X2-Y2SiO5 [C2/c] was studied in r²SCAN+rVV10, where its lattice constant a equals 14.404 Å, its lattice constant b equals 6.694 Å, its lattice constant c equals 10.373 Å and its cell angle β equals 122.24 degrees. Experiment gives it a = 14.406, b = 6.728, c = 10.421 Å (diffraction, on the paper's own axes).
columbite CaNb₂O₆ was studied in MACE-MPA-0 (a learned potential that was trained on PBE), at its own relaxed structure and not DFT's, where its energy of formation equals -2.72 eV/atom. In experiments on CaNb2O6 (Pbcn), the formation enthalpy is -2664 kJ/mol, or -3.068 eV/atom (powder, 298.15 K).